formula; space group; case; method; result; experimental value
Sc2PtGe6; No. 65; -; r2SCAN meta-GGA; net magnetization 0.0 μB/atom; -
La4O4Se3; Amm2; -; QSGW; calculated band gap 3.2 eV; band gap = 1.89 eV (diffuse reflectance)
Zn2MnTe3; No. 36; -; r2SCAN meta-GGA; "highest magnetic moment on any atom 4.37 μ_B; magnetization 0.00 T; energy of the lowest non-ferromagnetic order relative to the ferromagnetic state -30 meV per magnetic atom"; -
Bi2Ni9S8; P4/mmm; -; r2SCAN meta-GGA; "calculated density 6.98 g cm⁻³; signed distance to the hull of all other phases (positive above) 25 meV/atom; E_coh per atom 4.09 eV per atom; DOS at E_F 0.35 per eV per atom"; -
RuB; P63/mmc; -; r2SCAN meta-GGA; "shear modulus μ 128 GPa; E-modulus 339 GPa"; -
Cu2Si2O5; No. 13; -; r2SCAN+U+rVV10; "calculated density 3.51 g cm⁻³; signed distance to the hull of all other phases (positive above) 79 meV/atom"; -
silicon(II) chloride; No. 62; -; r2SCAN+rVV10; "shear modulus μ 7 GPa; E-modulus 18 GPa"; -
VTe4; No. 124; -; r2SCAN+rVV10; "highest magnetic moment on any atom 1.83 μ_B; magnetization 0.00 T; energy of the lowest non-ferromagnetic order relative to the ferromagnetic state -58 meV per magnetic atom"; -
pyrochlore indium pyrosilicate; -; -; r2SCAN meta-GGA; "shear modulus μ 109 GPa; E-modulus 287 GPa"; -
Hf16Ni31CdAl16; No. 217; -; DFT (PBEsol); "shear modulus μ 43 GPa; E-modulus 119 GPa"; -
KGd2H2S2; No. 166; (01-15)-oriented surface; r2SCAN meta-GGA; γ_surf 0.5 J m-2; -
NH4TlGe2Cl6; No. 7; -; HSE06 hybrid DFT; calculated band gap 3.7 eV; -